{"compound": "cubic ReO3", "space_group": "Pm-3m", "method": "rev-vdW-DF2", "volume [Å³ per atom]": 13.6, "measured": "volume 13.02 Å³/atom (diffraction)"}
{"compound": "Tl", "space_group": "P63/mmc", "method": "PET-OMat-S (machine-learned potential)", "volume [Å³ per atom]": 31.5, "measured": "volume 28.04 Å³/atom (5 K, diffraction)"}
{"compound": "zinc-blende CdTe", "space_group": "No. 216", "method": "PET-MAD-S 1.6 (machine-learned potential)", "volume [Å³ per atom]": 35.2, "measured": "volume 34.01 Å³/atom (diffraction)"}
{"compound": "zinc-blende GaAs", "system": "external pressure of 1.5 GPa", "method": "bond-order (force field)", "volume [Å³ per atom]": 22.3, "measured": "GaAs (F-43m) at ambient pressure: volume 22.59 Å³/atom (diffraction)"}
{"compound": "CdCN2", "space_group": "No. 166", "system": "external pressure of 10 GPa", "method": "PET-MAD-S 1.6 (machine-learned potential)", "volume [Å³ per atom]": 12.0, "measured": "CdCN2 (R-3m) at ambient pressure: volume 13.10 Å³/atom (diffraction)"}
{"compound": "ZnCd2Se3", "space_group": "No. 119", "method": "DFT (LDA)", "volume [Å³ per atom]": 25.1}
{"compound": "TaZr2C3", "space_group": "No. 139", "method": "DFT (PBEsol)", "volume [Å³ per atom]": 12.1}
{"compound": "ZnHgS2", "space_group": "No. 186", "method": "PET-OMat-S (machine-learned potential)", "volume [Å³ per atom]": 23.4}
{"compound": "Mg2Si", "space_group": "Fm-3m", "method": "DFT (LDA)", "volume [Å³ per atom]": 20.4, "measured": "volume 21.34 Å³/atom (diffraction)"}
{"compound": "Al3Ag", "space_group": "No. 164", "method": "DFT (r2SCAN)", "volume [Å³ per atom]": 16.3}
{"compound": "fluorite CaF2", "system": "external pressure of 5 GPa", "method": "PET-MAD-S 1.6 (machine-learned potential)", "volume [Å³ per atom]": 12.8, "measured": "CaF2 (Fm-3m) at ambient pressure: volume 13.50 Å³/atom (100 K, diffraction)"}
{"compound": "KF", "space_group": "No. 225", "method": "PET-OMAD-S (machine-learned potential)", "volume [Å³ per atom]": 18.7, "measured": "volume 19.11 Å³/atom (diffraction)"}
{"compound": "beta-Mg3As2", "space_group": "No. 164", "method": "DFT (LDA)", "volume [Å³ per atom]": 20.6, "measured": "Mg3As2 (Pn-3m): volume 22.70 Å³/atom (diffraction)"}
{"compound": "AlIn2Sb3", "space_group": "No. 119", "method": "DFT (LDA)", "volume [Å³ per atom]": 31.5}
{"compound": "ZnSr2N2", "space_group": "No. 139", "system": "(001) biaxial strain, ε = +0.75%", "method": "DFT (PBEsol)", "volume [Å³ per atom]": 18.8, "measured": "unstrained ZnSr2N2 (I4/mmm): volume 19.24 Å³/atom (diffraction)"}
{"compound": "NbTiN2", "space_group": "No. 187", "method": "DFT (PBEsol)", "volume [Å³ per atom]": 10.1}